Calculated properties

We ran PBEsol on iron cobalt nickel boride (Fe2CoNiB2) [Pma2] ((001)-plane biaxial strain: +1.5%, cell clamped out of plane) and found that its calculated band gap is 0.0 eV.

When TiSi2TaC4 [P3m1] (+1.6% biaxial strain parallel to (11-20)) is calculated with PBE, the strain normal to the (11-20) plane is -0.864 %.

We ran MS2 on Cs2Ca2Cl3Br3 [Pmm2] and found that its mean electron mass is 0.38 m_e.

We ran PBE on Cd6S3Se2Te [P4/mmm] (P = 4 GPa) and found that its volume is 22 Å³/atom.

When hafnium ruthenium phosphide (HfRuP) [P-62m] is calculated with r²SCAN, the density of states within about 0.2 eV of the Fermi level is 0.563 states/eV per atom.

When calcium magnesium antimonide (CaMg2Sb2) [P-3m1] (+1% strain along [11-20], no Poisson relaxation) is calculated with HSE06@PBE, the calculated band gap is 1.4 eV.

We ran PBE+D3(BJ) on palladium bismuth aluminum chloride (Pd3Bi2AlCl2) [I-4m2] (P = 2 GPa) and found that its density of states within about 0.2 eV of the Fermi level is 0.310 states/eV per atom.

We ran GFN1-xTB (tight binding) on Ga3P2As [Cc] and found that its volume is 23 Å³/atom.

We ran PBEsol on In3GaSb2As2 [Pmm2] and found that its calculated band gap is 0.0 eV.

When AlBiFe2O6 [R3] (on the lattice of TiBiFe2O6) is calculated with PBEsol, the largest spin moment on one atom is 3.949 μB.

We ran TPSS on ordered Zr0.75Ti0.25Si [Pm] (uniaxially strained by -3% along [010]) and found that its calculated band gap is 0.0 eV.

When nitratine (NaNO3) [R-3c] (+1.5% biaxial strain in the (0001) plane, other dimensions held) is calculated with PBEsol, the static permittivity is 6. Experimentally, unstrained NaNO3 (R-3c) has a static permittivity of 5.18 (polycrystal, solidified from the melt).

We ran PET-OMat-S (machine-learned potential) on tungsten mononitride (WN) [P6_3mc] (-2.4% biaxial strain parallel to (10-10)) and found that its volume is 12 Å³/atom. Experiment gives unstrained WN (P-6m2) a volume of 10.23 Å³/atom (diffraction).

We ran PBE on lanthanum yttrium lutetium oxide (LaY2LuO6) [Cm] (+1.5% biaxial strain parallel to (100)) and found that its volume is 15 Å³/atom.

We ran vdW-DF on Li2LaBiS4 [C2/m] and found that its energy of formation is -1.5 eV/atom.

When TiSSe [P-3m1] is calculated with LDA, the density of states within about 0.2 eV of the Fermi level is 0.292 states/eV per atom.

When YSc2N3 [C2/m] is calculated with PBE+rVV10L (remark: doubtful: it includes the strain energy of another functional's geometry), the energy relative to the Immm order is -5.007 meV/atom.

When molybdenum aluminum nitride (Mo2AlN3) [P-3m1] (P = 1.5 GPa) is calculated with rSCAN, the density of states within about 0.2 eV of the Fermi level is 0.377 states/eV per atom.

We ran LDA on ruthenium silicide (RuSi2) [Fm-3m] and found that its volume is 15 Å³/atom.

We ran PBE on BAl3P2As2 [Pmm2] (remark: without LO-TO splitting) and found that its top optical phonon is 591 cm-1.

We ran EAM (force field) on L10 AuCu and found that its lowest optical phonon at the zone centre (negative if imaginary) is 148.2 cm⁻¹.

We ran PBE+D3(BJ) on ordered W0.5Mo0.5Se2 [Pmmn] (-4.5% strain along [001], no Poisson relaxation) and found that its mean distance to the nearest neighbour is 2.498 Å, its shortest distance from W to its first shell of neighbours is 2.499 Å and its longest distance from W to its first shell of neighbours is 2.527 Å.

We ran PBE on CoNi3Si4 [Pm] (+1.5% shear strain between [100] and [010]) and found that its density of states within about 0.2 eV of the Fermi level is 0.277 states/eV per atom, its energy relative to the unstrained cell is 1.131 meV/atom and its shear stress is 1.992 GPa.

We ran rev-vdW-DF2 on GeSb2Se4 [R3m] and found that its energy of formation is -0.2 eV/atom.